Relaxed structures from a DFT study of interstitial Ta in InP (F-43m)

They can include metastable forms and reference structures, such as a clean host or a free molecule. Learned potentials proposed many of the starting structures, and made any amorphous part.

A periodic cell (In27P27Ta, charge +1), relaxed in r2SCAN+rVV10:
55
Lattice="-8.8286 0 8.8286 0 8.8286 8.8286 -8.8286 8.8286 0" pbc="T T T"
In -0.135 0.211 0.131
In -3.011 3.001 0.051
In -5.928 3.018 2.942
In -8.845 5.929 2.926
In -5.908 8.745 2.861
In -2.993 0.138 2.989
In -0.06 3.007 2.992
In -2.964 5.922 2.965
P -4.427 4.431 4.424
P -7.365 7.35 4.414
P -10.304 10.337 4.489
In -11.623 5.888 5.772
In -5.767 11.385 5.763
In -8.853 2.959 5.904
In -2.942 3.024 5.922
In -5.897 5.892 5.893
In -2.858 8.733 5.911
In -8.832 8.808 5.889
In -5.945 0.246 5.951
In -8.773 14.76 6.096
P -7.361 4.406 7.361
P -10.299 7.328 7.357
P -4.41 7.341 7.367
P -7.348 10.255 7.356
P -13.192 10.363 7.41
P -10.288 13.267 7.416
In -8.832 5.86 8.833
In -11.796 8.783 8.822
In -5.889 8.795 8.833
In -8.818 11.755 8.82
In -11.749 14.749 8.846
In -6.087 14.769 8.786
In -5.905 2.961 8.851
P -13.277 7.272 10.226
P -10.332 4.436 10.319
P -7.351 7.317 10.307
P -10.259 10.218 10.267
P -4.494 10.332 10.306
P -13.157 13.198 10.27
P -7.415 13.272 10.291
P -16.187 10.374 10.39
P -10.368 16.254 10.369
In -5.75 5.885 11.625
In -11.723 11.699 11.731
In -8.823 8.772 11.797
P -13.109 10.079 13.121
P -7.41 10.353 13.198
P -15.931 13.124 13.232
P -10.27 13.207 13.168
P -10.219 7.259 13.286
P -13.33 16.191 13.344
Ta -14.76 14.502 14.746
P -13.248 13.143 15.934
P -10.392 10.374 16.185
P -16.254 16.498 16.271

A periodic cell (In27P27Ta, charge +1), relaxed in r2SCAN+rVV10:
55
Lattice="-8.8286 0 8.8286 0 8.8286 8.8286 -8.8286 8.8286 0" pbc="T T T"
In -6.011 5.902 0.142
In -2.889 0.184 2.899
In -2.948 5.862 2.941
In -5.892 8.789 2.921
P -4.41 4.388 4.412
P -7.349 7.326 4.399
P -10.218 10.368 4.43
In -11.608 5.899 5.752
In -5.874 5.871 5.875
In -8.825 8.796 5.853
In -2.921 8.785 5.897
In -5.883 11.519 5.872
In -11.781 11.751 5.881
In -0.152 5.889 6.003
P -7.337 4.39 7.342
P -10.281 7.325 7.337
P -13.229 10.246 7.34
P -4.394 7.319 7.358
P -7.37 10.211 7.385
P -10.329 13.17 7.41
In -8.842 0.178 8.834
In -11.795 3.03 8.798
In -8.805 5.865 8.805
In -11.771 8.778 8.803
In -5.853 8.779 8.838
In -14.69 11.75 8.79
In -8.825 11.711 8.835
In -11.731 14.733 8.854
P -4.435 10.35 10.239
P -10.298 4.432 10.28
P -13.239 7.322 10.289
P -7.337 7.312 10.295
P -10.285 10.214 10.296
P -16.139 10.352 10.339
P -13.175 13.17 10.257
P -7.396 13.174 10.334
P -10.28 16.256 10.286
In -5.73 5.902 11.619
In -8.843 14.738 11.732
In -8.79 3.046 11.758
In -8.798 8.774 11.78
In -11.743 11.714 11.756
In -5.885 11.744 11.793
P -13.106 16.15 13.119
P -10.294 7.318 13.237
P -13.201 10.215 13.207
P -7.335 10.239 13.249
P -10.245 13.179 13.184
P -16.061 13.273 13.368
In -8.791 11.747 14.698
Ta -14.702 14.712 14.702
In -14.683 17.633 14.704
P -13.364 13.286 16.043
P -10.351 10.358 16.145
P -16.286 16.134 16.275

A periodic cell (In27P27Ta, charge -1, atomic moments summing to 1.1 μB), relaxed in r2SCAN+rVV10 with forces of up to 0.11 eV/Å left:
55
Lattice="-8.8286 0 8.8286 0 8.8286 8.8286 -8.8286 8.8286 0" pbc="T T T"
In -5.758 5.744 0.06
In -2.833 5.821 3.022
P -4.396 4.347 4.424
P -7.362 7.315 4.388
P -10.307 10.218 4.38
In -11.768 11.66 5.848
In -5.888 5.852 5.859
In -8.864 8.767 5.892
In -14.642 8.897 5.938
In -3.117 8.978 5.899
In -11.678 5.742 5.991
In -0.272 6.019 6.197
P -7.377 10.352 7.2
P -4.422 7.333 7.324
P -7.321 4.347 7.352
P -10.228 7.247 7.418
P -13.134 10.21 7.44
P -10.342 13.077 7.423
In -5.848 8.975 8.632
In -2.979 5.814 8.774
In -0.069 8.842 8.843
In -14.727 11.655 8.808
In -11.679 3.112 8.903
In -8.722 5.819 8.916
In -11.661 8.73 8.916
In -8.797 11.62 8.862
P -7.168 7.437 10.129
P -4.373 10.319 10.233
P -13.157 13.076 10.238
P -13.161 7.247 10.344
P -16.197 10.217 10.269
P -7.352 13.167 10.291
P -10.322 16.093 10.255
P -10.153 10.117 10.43
P -10.092 4.336 10.485
In -5.55 6.016 11.487
In -14.687 8.765 11.714
In -2.905 8.836 11.686
In -11.719 11.622 11.784
In -5.858 11.718 11.759
In -8.819 14.666 11.752
In -8.64 8.521 11.935
In -17.325 11.761 12.077
P -7.768 5.873 12.812
P -13.384 10.355 13.202
P -10.279 13.168 13.22
P -7.31 10.248 13.264
P -13.117 16.163 13.315
P -10.45 7.444 13.405
In -15.286 11.919 14.126
Ta -14.947 14.687 14.47
In -8.813 11.72 14.716
P -13.344 13.079 16.052
P -10.345 10.324 16.202
P -16.098 16.166 16.288

A periodic cell (In27P27Ta, charge -1, atomic moments summing to 1.1 μB), relaxed in r2SCAN+rVV10 with forces of up to 0.21 eV/Å left:
55
Lattice="-8.8286 0 8.8286 0 8.8286 8.8286 -8.8286 8.8286 0" pbc="T T T"
In -0.023 0.011 0.014
In -5.771 5.727 0.057
In -2.888 0.018 2.877
In -2.829 5.797 2.995
P -4.397 4.348 4.422
P -7.354 7.322 4.402
P -10.285 10.23 4.401
In -5.88 5.852 5.866
In -8.861 8.759 5.913
In -14.675 8.88 5.906
In -3.077 8.964 5.903
In -11.779 11.652 5.853
In -11.716 5.722 5.995
In -0.264 6.032 6.194
P -7.366 10.352 7.212
P -4.415 7.342 7.332
P -7.326 4.353 7.351
P -10.247 7.235 7.409
P -13.162 10.2 7.416
P -10.352 13.093 7.412
In -5.845 8.972 8.664
In -2.958 5.843 8.786
In -8.802 11.643 8.844
In -14.722 11.66 8.8
In -11.679 3.107 8.891
In -8.752 5.803 8.918
In -11.694 8.722 8.89
P -7.214 7.437 10.145
P -4.352 10.313 10.242
P -13.164 13.097 10.227
P -13.172 7.237 10.341
P -16.176 10.228 10.287
P -7.362 13.168 10.298
P -10.297 16.114 10.27
P -10.204 10.155 10.383
P -10.092 4.303 10.479
In -5.544 6.053 11.473
In -14.672 8.759 11.724
In -11.741 11.651 11.785
In -5.85 11.715 11.75
In -8.819 14.668 11.768
In -8.708 8.607 11.87
In -17.287 11.776 12.112
P -7.745 5.766 12.818
P -13.362 10.343 13.215
P -7.336 10.26 13.243
P -10.294 13.178 13.228
P -13.11 16.171 13.311
P -10.424 7.428 13.365
In -15.239 11.896 14.156
Ta -14.924 14.688 14.462
In -8.826 11.724 14.721
P -13.352 13.062 16.079
P -10.33 10.315 16.217
P -16.092 16.15 16.296

A periodic cell (In27P27Ta, atomic moments summing to 0.5 μB), relaxed in r2SCAN+rVV10:
55
Lattice="-8.8286 0 8.8286 0 8.8286 8.8286 -8.8286 8.8286 0" pbc="T T T"
In -5.786 2.954 2.874
In -5.843 8.68 2.863
In -2.811 5.776 2.978
In -8.728 11.41 3.171
P -10.576 9.993 4.301
P -4.395 4.406 4.432
P -7.385 7.326 4.407
In -6.7 11.619 5.187
In -11.777 11.656 5.803
In -8.671 2.896 5.863
In -5.881 5.909 5.893
In -9.053 8.656 5.854
In -14.537 8.964 6.029
In -11.581 5.235 6.591
P -7.605 10.258 7.205
P -10.298 13.193 7.226
P -4.42 7.415 7.329
P -7.293 4.407 7.399
P -13.12 10.346 7.545
P -10.216 7.187 7.565
In -5.896 9.069 8.64
In -11.463 3.223 8.743
In -2.929 5.849 8.699
In -0.047 8.854 8.817
In -8.894 11.736 8.791
In -11.694 8.73 8.915
In -14.682 11.835 8.939
In -5.923 14.515 8.947
In -8.618 5.851 9.061
P -4.33 10.558 10.015
P -16.116 10.174 10.227
P -10.252 16.098 10.185
P -13.175 7.154 10.283
P -7.197 7.566 10.272
P -13.179 13.347 10.348
P -10.306 10.309 10.358
P -7.477 13.159 10.37
P -9.99 4.293 10.555
In -3.184 8.72 11.391
In -5.207 6.627 11.582
In -8.749 8.879 11.78
In -11.793 11.791 11.811
In -8.911 14.704 11.842
P -16.114 14.068 12.858
P -13.398 10.341 13.144
P -10.389 7.526 13.193
P -7.169 10.252 13.241
P -10.294 13.161 13.356
P -12.86 15.988 13.939
In -9.019 6.021 14.639
In -11.894 8.981 14.686
Ta -14.73 14.689 14.668
P -13.928 12.812 15.902
P -10.228 10.288 16.106
P -16.096 16.103 16.168

A periodic cell (In27P27Ta, atomic moments summing to 0.6 μB), relaxed in r2SCAN+rVV10 with forces of up to 0.13 eV/Å left:
55
Lattice="-8.8286 0 8.8286 0 8.8286 8.8286 -8.8286 8.8286 0" pbc="T T T"
In -8.847 8.831 0.03
In -5.916 5.963 0.134
In -0.029 2.954 2.936
In -5.933 8.777 2.924
In -3.037 0.142 2.993
In -2.944 5.862 2.969
In -6.041 3.082 3.078
In -9.063 6.078 3.093
P -4.395 4.4 4.466
P -7.424 7.437 4.495
P -10.332 10.366 4.455
In -5.933 5.886 5.848
In -5.939 0.053 5.933
In -11.924 6 5.934
In -8.845 8.974 5.978
In -11.743 11.832 5.994
In -8.803 14.65 5.972
P -7.056 10.331 7.231
P -4.348 7.245 7.305
P -7.387 4.427 7.354
P -10.335 7.406 7.365
P -13.265 10.33 7.387
P -10.192 13.168 7.51
In -11.687 3.002 8.687
In -5.869 8.637 8.706
In -5.917 2.971 8.843
In -8.875 5.897 8.806
In -11.793 8.865 8.848
In -11.728 14.678 8.856
Ta -5.993 11.747 9.005
In -8.755 11.742 9.131
P -4.488 10.336 10.122
P -10.326 4.41 10.28
P -13.192 7.366 10.332
P -7.395 7.366 10.26
P -16.202 10.303 10.312
P -13.27 13.267 10.312
P -10.433 16.309 10.324
P -10.348 10.282 10.372
P -7.407 13.566 10.567
In -5.925 5.928 11.75
In -8.83 8.829 11.786
In -11.776 11.816 11.763
P -13.137 10.18 13.107
P -16.204 13.26 13.208
P -13.337 16.271 13.227
P -10.235 7.279 13.269
P -7.419 10.327 13.283
P -10.436 13.291 13.342
In -14.597 11.716 14.412
In -11.742 8.772 14.682
In -8.886 11.814 14.721
P -13.364 13.171 16.142
P -10.296 10.259 16.154
P -16.186 16.182 16.231

A periodic cell (In64P64Ta, atomic moments summing to 0.6 μB), relaxed in r2SCAN+rVV10 with forces of up to 0.15 eV/Å left:
129
Lattice="-11.7714 0 11.7714 0 11.7714 11.7714 -11.7714 11.7714 0" pbc="T T T"
In -8.827 8.831 0.007
In -5.882 8.803 2.921
In -2.946 0.024 2.968
In -8.828 5.961 2.999
In -11.778 8.865 2.953
In -11.762 14.713 2.958
P -4.415 4.393 4.383
P -10.307 10.338 4.423
P -13.226 13.245 4.441
P -7.366 7.431 4.475
In -5.897 5.855 5.833
In -5.9 0.018 5.894
In -8.84 2.967 5.898
In -2.946 2.95 5.885
In -11.782 5.919 5.893
In -14.72 8.855 5.894
In -11.739 11.806 5.94
In -8.81 14.645 5.948
In -8.836 8.937 5.955
P -7.056 10.303 7.225
P -4.321 7.23 7.274
P -7.363 4.434 7.359
P -10.307 7.397 7.372
P -13.249 10.323 7.364
P -16.193 13.257 7.361
P -13.196 16.141 7.356
P -10.189 13.14 7.473
In -5.856 8.588 8.69
In -8.829 0.009 8.828
In -11.776 2.958 8.816
In -5.891 2.958 8.827
In -14.675 5.924 8.824
In -8.854 5.889 8.825
In -17.658 8.834 8.833
In -11.799 8.847 8.841
In -14.721 11.789 8.837
In -11.719 14.669 8.825
In -14.651 17.609 8.833
In -8.823 17.656 8.836
In -11.757 20.588 8.838
Ta -5.964 11.639 9.067
In -8.746 11.719 9.123
P -4.334 10.219 10.061
P -10.313 4.416 10.293
P -13.233 7.368 10.32
P -7.375 7.357 10.283
P -16.189 10.308 10.303
P -19.128 13.251 10.299
P -13.253 13.267 10.303
P -16.189 16.203 10.297
P -10.363 16.249 10.301
P -13.283 19.173 10.311
P -10.376 10.282 10.371
P -7.368 13.604 10.422
In -8.84 2.946 11.761
In -11.774 5.877 11.782
In -5.901 5.898 11.758
In -14.727 8.832 11.774
In -8.825 8.852 11.774
In -2.98 8.858 11.808
In -17.654 11.784 11.773
In -11.811 11.798 11.791
In -14.72 14.743 11.774
In -2.961 14.669 11.78
In -5.896 17.64 11.768
In -11.812 17.715 11.785
In -6.092 11.843 11.855
In -8.984 14.848 11.892
P -13.24 4.379 13.235
P -16.185 7.333 13.23
P -10.274 7.328 13.239
P -19.12 10.302 13.242
P -13.223 10.28 13.233
P -22.078 13.246 13.233
P -4.443 13.209 13.244
P -16.173 13.253 13.24
P -19.136 16.192 13.222
P -16.232 19.156 13.249
P -13.26 22.099 13.247
P -7.433 10.312 13.32
P -10.374 13.265 13.306
P -13.262 16.221 13.255
P -7.383 16.244 13.296
P -10.311 19.157 13.26
In -14.705 5.865 14.696
In -11.749 8.803 14.695
In -5.909 8.861 14.742
In -20.605 11.777 14.697
In -14.641 11.796 14.664
In -17.658 14.738 14.685
In -5.902 14.706 14.693
In -20.595 17.635 14.733
In -14.73 17.695 14.716
In -8.874 11.804 14.763
In -11.823 14.765 14.776
P -16.044 10.225 16.053
P -19.127 13.261 16.143
P -13.202 7.31 16.159
P -10.319 10.293 16.187
P -13.295 13.276 16.238
P -7.371 13.266 16.199
P -22.03 16.134 16.216
P -16.216 16.219 16.171
P -10.304 16.225 16.206
P -19.15 19.147 16.188
P -13.253 19.158 16.189
P -16.194 22.092 16.2
In -17.541 11.719 17.37
In -14.666 8.787 17.622
In -11.756 11.795 17.626
In -17.664 17.701 17.643
In -8.845 8.839 17.669
In -14.819 14.743 17.694
In -23.513 17.624 17.65
P -13.174 10.262 19.06
P -10.303 13.251 19.129
P -19.125 16.216 19.096
P -13.259 16.188 19.118
P -22.071 19.116 19.132
P -16.181 19.141 19.133
P -19.133 22.075 19.133
P -16.299 13.149 19.163
In -14.559 11.779 20.488
In -17.662 14.889 20.664
P -13.234 13.243 22.057
P -16.105 16.232 22.092
P -19.126 19.128 22.075
P -22.066 22.072 22.071
In -11.77 11.771 23.536

A periodic cell (In64P64Ta, charge +2, atomic moments summing to 0.6 μB), relaxed in r2SCAN+rVV10 with forces of up to 0.14 eV/Å left:
129
Lattice="-11.7714 0 11.7714 0 11.7714 11.7714 -11.7714 11.7714 0" pbc="T T T"
In -0.007 0.003 0.002
In -5.883 5.89 0.009
In -8.822 8.831 0.011
In -2.947 5.89 2.941
In -8.83 11.771 2.943
In -5.89 3.01 3.004
In -8.823 5.888 2.954
In -11.711 8.82 3.001
In -14.708 11.782 2.995
In -11.786 14.708 2.964
P -7.353 7.366 4.414
P -4.399 4.449 4.457
P -10.278 10.32 4.452
P -13.244 13.248 4.459
In -5.883 5.923 5.892
In -14.714 8.807 5.912
In -8.808 8.835 5.887
In -17.67 11.757 5.911
In -11.765 11.776 5.915
In -14.719 14.729 5.916
In -8.844 14.699 5.922
In -11.8 17.648 5.924
P -7.332 4.411 7.347
P -10.308 7.377 7.341
P -4.413 7.394 7.368
P -13.254 10.299 7.359
P -7.336 10.31 7.357
P -16.189 13.23 7.357
P -10.299 13.227 7.407
P -13.271 16.196 7.412
In -11.765 2.942 8.84
In -14.712 5.875 8.837
In -8.837 5.884 8.765
In -11.807 8.81 8.819
In -5.808 8.926 8.799
In -8.808 11.747 8.845
In -20.606 11.765 8.843
In -14.728 11.761 8.832
In -17.676 14.676 8.823
In -2.983 5.915 8.855
In -17.657 8.823 8.85
In -11.779 14.718 8.851
P -10.281 4.428 10.298
P -13.252 7.348 10.313
P -16.188 10.296 10.311
P -10.336 10.295 10.288
P -19.137 13.231 10.317
P -13.254 13.23 10.295
P -7.371 13.281 10.283
P -16.192 16.141 10.298
P -10.293 16.198 10.291
P -13.21 19.116 10.292
P -4.262 10.463 10.473
P -7.51 7.183 10.595
Ta -5.932 8.75 11.567
In -14.707 2.945 11.771
In -8.871 2.905 11.77
In -11.799 5.855 11.766
In -14.723 8.825 11.78
In -17.66 11.763 11.782
In -11.806 11.764 11.772
In -5.802 12.012 11.766
In -14.715 14.679 11.781
In -8.827 14.755 11.774
In -11.735 17.66 11.782
In -14.488 20.695 11.755
In -9.106 8.769 11.853
In -17.741 17.343 11.862
P -7.292 10.226 13.113
P -16.292 19.173 13.11
P -10.313 13.256 13.198
P -13.237 16.182 13.21
P -13.249 4.4 13.257
P -16.189 7.357 13.252
P -19.131 10.301 13.253
P -13.25 10.291 13.254
P -22.099 13.23 13.262
P -16.19 13.229 13.258
P -4.382 13.316 13.349
P -7.351 16.194 13.257
P -10.287 19.132 13.26
P -13.181 22.096 13.348
P -10.409 7.293 13.36
P -19.205 16.049 13.379
In -17.655 8.836 14.715
In -14.709 11.771 14.72
In -8.848 11.844 14.694
In -11.772 14.72 14.713
In -14.671 17.669 14.683
In -11.835 8.841 14.78
In -17.638 14.643 14.79
In -20.636 17.624 14.776
In -17.695 20.6 14.833
P -13.266 7.337 16.22
P -16.184 10.304 16.184
P -10.258 10.299 16.151
P -19.156 13.22 16.224
P -13.233 13.245 16.179
P -7.338 13.232 16.185
P -22.104 16.162 16.238
P -16.179 16.221 16.15
P -10.295 16.18 16.183
P -19.149 19.099 16.217
P -13.243 19.136 16.187
P -16.181 22.062 16.208
In -14.72 8.835 17.646
In -17.653 11.77 17.645
In -11.735 11.788 17.634
In -14.693 14.75 17.629
In -8.832 14.709 17.659
In -17.639 17.645 17.677
In -11.772 17.646 17.655
In -20.606 20.609 17.677
P -13.209 10.287 19.093
P -10.291 13.242 19.14
P -16.201 13.285 19.085
P -19.136 16.192 19.126
P -13.234 16.184 19.138
P -22.072 19.124 19.126
P -16.188 19.12 19.149
P -19.132 22.06 19.15
In -14.676 11.823 20.472
In -17.648 14.748 20.588
In -20.591 17.673 20.6
In -23.517 20.611 20.593
P -13.259 13.226 22.064
P -16.185 16.183 22.086
P -19.129 19.126 22.086
P -22.075 22.068 22.09

A periodic cell (In64P64Ta, charge +2, atomic moments summing to 0.6 μB), relaxed in r2SCAN+rVV10 with forces of up to 0.20 eV/Å left:
129
Lattice="-11.7714 0 11.7714 0 11.7714 11.7714 -11.7714 11.7714 0" pbc="T T T"
In -8.824 8.831 0.007
In -8.824 5.891 2.95
In -2.947 5.886 2.944
In -8.832 11.767 2.942
In -5.899 3.009 3.011
In -11.704 8.817 3.014
In -14.705 11.783 2.996
In -11.786 14.703 2.966
P -7.352 7.362 4.416
P -4.395 4.442 4.457
P -10.272 10.319 4.461
P -13.241 13.247 4.462
In -5.887 5.906 5.89
In -14.72 8.811 5.908
In -8.803 8.829 5.89
In -17.678 11.771 5.91
In -11.763 11.773 5.921
In -14.714 14.723 5.92
In -8.842 14.692 5.922
In -11.794 17.644 5.922
P -7.338 4.401 7.341
P -10.31 7.378 7.342
P -4.413 7.378 7.356
P -13.256 10.296 7.359
P -7.336 10.3 7.363
P -16.19 13.233 7.36
P -10.296 13.226 7.41
P -13.266 16.194 7.407
In -11.771 2.938 8.845
In -14.713 5.881 8.84
In -8.842 5.868 8.755
In -17.66 8.826 8.845
In -11.805 8.812 8.824
In -5.83 8.883 8.799
In -20.606 11.77 8.84
In -14.73 11.756 8.834
In -17.675 14.68 8.825
In -11.775 14.714 8.85
In -2.978 5.913 8.85
In -8.803 11.74 8.852
P -10.286 4.429 10.301
P -13.247 7.35 10.315
P -16.19 10.295 10.311
P -10.336 10.299 10.297
P -19.137 13.237 10.316
P -13.255 13.232 10.294
P -7.365 13.278 10.289
P -16.192 16.155 10.295
P -10.289 16.2 10.287
P -13.207 19.122 10.281
P -4.253 10.465 10.535
P -7.528 7.198 10.584
Ta -5.928 8.805 11.527
In -11.769 0.01 11.772
In -14.707 2.942 11.77
In -8.86 2.915 11.772
In -17.653 5.893 11.778
In -11.799 5.851 11.773
In -14.721 8.822 11.779
In -17.662 11.761 11.781
In -11.805 11.771 11.777
In -5.802 12.02 11.789
In -14.719 14.681 11.774
In -8.825 14.754 11.773
In -17.741 17.377 11.845
In -11.735 17.663 11.773
In -14.448 20.702 11.776
In -9.122 8.753 11.852
P -7.297 10.203 13.11
P -16.265 19.208 13.094
P -10.305 13.257 13.204
P -13.229 16.178 13.2
P -13.252 4.396 13.259
P -16.186 7.357 13.252
P -19.132 10.3 13.252
P -13.252 10.295 13.252
P -22.091 13.241 13.26
P -16.192 13.235 13.252
P -7.351 16.198 13.255
P -10.292 19.136 13.256
P -10.42 7.291 13.376
P -4.381 13.327 13.361
P -19.195 16.074 13.373
P -13.153 22.112 13.366
In -17.655 8.832 14.716
In -14.715 11.771 14.717
In -8.836 11.813 14.674
In -11.766 14.719 14.714
In -14.669 17.64 14.672
In -11.838 8.848 14.785
In -17.643 14.645 14.785
In -20.637 17.624 14.778
In -17.673 20.581 14.828
P -13.263 7.335 16.219
P -16.184 10.302 16.185
P -10.268 10.31 16.154
P -19.154 13.221 16.22
P -13.238 13.249 16.177
P -7.353 13.229 16.175
P -22.103 16.157 16.237
P -16.181 16.221 16.154
P -10.297 16.188 16.185
P -19.154 19.106 16.214
P -13.264 19.133 16.174
P -16.191 22.073 16.208
In -14.717 8.832 17.647
In -17.657 11.764 17.647
In -11.743 11.791 17.637
In -14.694 14.742 17.637
In -8.839 8.846 17.672
In -8.836 14.704 17.654
In -17.643 17.649 17.675
In -11.781 17.645 17.653
P -13.213 10.29 19.094
P -10.297 13.247 19.14
P -16.199 13.27 19.095
P -19.132 16.189 19.124
P -13.237 16.186 19.143
P -22.069 19.128 19.12
P -16.191 19.124 19.146
P -19.136 22.068 19.146
In -14.695 11.788 20.499
In -11.742 8.842 20.585
In -17.644 14.742 20.589
In -20.587 17.673 20.595
P -13.266 13.22 22.065
P -16.184 16.186 22.085
P -19.13 19.13 22.081
P -22.076 22.073 22.084

A periodic cell (In27P27Ta, charge +2, atomic moments summing to 0.6 μB), relaxed in r2SCAN+rVV10 with forces of up to 0.20 eV/Å left:
55
Lattice="-8.8286 0 8.8286 0 8.8286 8.8286 -8.8286 8.8286 0" pbc="T T T"
In -3.03 5.868 2.873
In -11.711 8.818 2.925
P -7.397 7.351 4.34
P -4.428 4.383 4.382
P -10.289 10.3 4.411
In -5.945 5.873 5.769
In -3.004 8.752 5.798
In -8.771 8.857 5.845
In -2.942 2.943 5.863
In -14.713 8.816 5.9
P -7.439 4.393 7.317
P -4.473 7.296 7.298
P -13.231 10.292 7.329
P -7.334 10.32 7.334
P -10.309 13.237 7.322
P -10.237 7.31 7.359
Ta -9.679 4.991 7.984
In -5.732 8.963 8.726
In -5.911 2.908 8.797
In -2.964 5.878 8.775
In -11.801 8.82 8.822
In -3 11.677 8.772
In -8.834 11.782 8.786
In -8.168 6.488 9.423
P -10.306 4.373 10.229
P -13.283 7.345 10.244
P -16.227 10.28 10.24
P -10.296 10.287 10.248
P -13.269 13.232 10.24
P -10.326 16.164 10.24
P -4.354 10.327 10.331
P -7.361 13.23 10.251
P -6.838 7.877 10.792
In -14.747 8.836 11.715
In -11.813 11.742 11.697
In -5.911 11.789 11.728
In -8.847 14.704 11.692
In -17.632 11.745 11.758
In -8.917 8.955 11.885
In -14.567 14.647 11.879
P -10.326 7.291 13.166
P -13.262 10.274 13.183
P -16.184 13.244 13.214
P -10.321 13.221 13.161
P -7.322 10.33 13.274
P -13.174 16.225 13.276
In -8.894 11.697 14.61
In -11.773 14.712 14.638
In -8.846 5.879 14.677
In -14.697 11.77 14.656
P -10.347 10.224 16.11
P -16.205 16.164 16.138
P -13.222 13.239 16.152
In -8.852 8.801 17.604
In -14.737 14.702 17.601

A periodic cell (In27P27Ta, charge +5), relaxed in HSE06 with forces of up to 0.11 eV/Å left:
55
Lattice="-8.8286 0 8.8286 0 8.8286 8.8286 -8.8286 8.8286 0" pbc="T T T"
In -0.102 0.09 0.104
In -2.832 2.821 0.087
In -5.867 5.898 0.256
In -2.814 0.088 2.826
In -0.086 2.819 2.838
In -5.856 2.95 2.959
In -2.956 5.845 2.96
In -8.778 5.87 2.967
In -5.882 8.776 2.969
P -4.403 4.392 4.414
P -7.328 7.318 4.421
P -10.276 10.267 4.471
In -5.877 0.253 5.87
In -8.792 2.953 5.885
In -2.954 2.95 5.87
In -11.491 5.899 5.883
In -5.87 5.854 5.875
In -0.254 5.902 5.863
In -8.775 8.775 5.874
In -2.966 8.78 5.881
In -5.874 11.495 5.874
P -7.338 4.395 7.34
P -4.411 7.32 7.332
P -10.249 7.39 7.41
P -13.189 10.311 7.393
P -7.378 10.251 7.389
P -10.311 13.196 7.372
In -5.887 2.952 8.794
In -8.788 5.847 8.79
In -2.962 5.874 8.784
In -5.859 8.778 8.782
In -11.737 8.85 8.846
In -8.817 11.769 8.82
P -7.407 7.397 10.247
P -10.285 4.438 10.291
P -13.171 7.387 10.332
P -16.115 10.269 10.299
P -10.293 10.333 10.286
P -4.454 10.268 10.286
P -13.209 13.198 10.262
P -7.364 13.19 10.32
P -10.284 16.094 10.295
In -5.887 5.903 11.492
In -8.85 8.857 11.728
In -11.763 11.771 11.757
P -10.327 7.394 13.169
P -13.193 10.251 13.193
P -7.392 10.316 13.183
P -10.26 13.194 13.206
P -16.092 13.304 13.313
P -13.308 16.088 13.312
Ta -14.7 14.689 14.707
P -10.293 10.271 16.117
P -13.308 13.303 16.096
P -16.095 16.088 16.099

A periodic cell (In27P27Ta, charge +3), relaxed in HSE06:
55
Lattice="-8.8286 0 8.8286 0 8.8286 8.8286 -8.8286 8.8286 0" pbc="T T T"
In -0.056 0.1 0.05
In -5.89 5.885 0.212
In -2.875 0.098 2.86
In -8.81 5.889 2.943
In -2.942 5.851 2.946
In -5.897 8.797 2.933
In -5.858 2.938 2.957
P -4.41 4.406 4.413
P -7.345 7.337 4.406
P -10.273 10.309 4.424
In -5.876 0.138 5.873
In -8.791 2.937 5.888
In -2.952 2.941 5.857
In -11.539 5.884 5.868
In -5.875 5.884 5.872
In -0.19 5.889 5.886
In -8.818 8.801 5.852
In -2.929 8.795 5.898
In -5.871 11.488 5.879
P -7.334 4.405 7.336
P -4.402 7.333 7.344
P -10.26 7.368 7.388
P -7.38 10.229 7.387
P -13.209 10.293 7.365
P -10.316 13.194 7.371
In -11.73 2.944 8.848
In -5.883 2.944 8.792
In -8.797 5.853 8.805
In -2.941 5.887 8.808
In -11.753 8.829 8.828
In -5.848 8.794 8.819
In -8.819 11.756 8.818
P -10.29 4.433 10.284
P -13.193 7.365 10.317
P -7.378 7.367 10.269
P -16.143 10.306 10.298
P -10.29 10.296 10.287
P -4.43 10.311 10.272
P -13.205 13.196 10.266
P -7.374 13.188 10.326
P -10.288 16.159 10.289
In -5.862 5.891 11.563
In -8.854 2.942 11.71
In -8.831 8.832 11.746
In -11.759 11.754 11.76
P -10.309 7.366 13.197
P -13.193 10.229 13.198
P -7.367 10.29 13.209
P -10.255 13.189 13.208
P -13.232 16.059 13.275
P -16.054 13.237 13.358
Ta -14.699 14.69 14.709
P -10.302 10.31 16.148
P -13.346 13.263 16.06
P -16.14 16.06 16.168

A periodic cell (In27P27Ta, charge +2, net moment 1 μB), relaxed in HSE06 with forces of up to 0.17 eV/Å left:
55
Lattice="-8.8286 0 8.8286 0 8.8286 8.8286 -8.8286 8.8286 0" pbc="T T T"
In -5.945 5.905 0.174
In -2.885 0.122 2.881
In -2.942 5.854 2.946
In -5.894 8.793 2.929
In -5.869 2.927 2.959
P -4.408 4.396 4.413
P -7.346 7.331 4.404
P -10.248 10.331 4.421
In -11.572 5.899 5.815
In -5.866 0.063 5.87
In -8.793 2.928 5.883
In -2.948 2.928 5.866
In -5.874 5.875 5.875
In -0.164 5.898 5.941
In -8.821 8.8 5.853
In -2.927 8.791 5.899
In -5.878 11.505 5.874
P -7.337 4.399 7.341
P -4.401 7.326 7.352
P -10.268 7.351 7.366
P -7.375 10.224 7.386
P -13.217 10.27 7.352
P -10.32 13.184 7.384
In -5.875 2.929 8.79
In -11.763 2.984 8.825
In -8.805 5.857 8.807
In -11.761 8.806 8.818
In -5.852 8.791 8.827
In -8.822 11.739 8.825
In -11.756 14.717 8.829
In -8.865 0.119 8.855
P -10.294 4.429 10.283
P -13.211 7.346 10.308
P -7.364 7.346 10.278
P -16.143 10.318 10.312
P -10.29 10.263 10.292
P -4.43 10.325 10.261
P -13.201 13.185 10.264
P -7.378 13.184 10.325
P -10.286 16.192 10.288
In -5.804 5.909 11.592
In -8.818 2.99 11.731
In -8.819 8.808 11.762
In -11.755 11.741 11.759
In -8.823 14.721 11.755
P -10.302 7.346 13.217
P -13.197 10.224 13.203
P -7.354 10.268 13.227
P -10.252 13.185 13.201
P -13.174 16.11 13.203
P -16.061 13.249 13.359
Ta -14.696 14.701 14.708
P -10.324 10.327 16.15
P -13.348 13.27 16.052
P -16.203 16.108 16.216
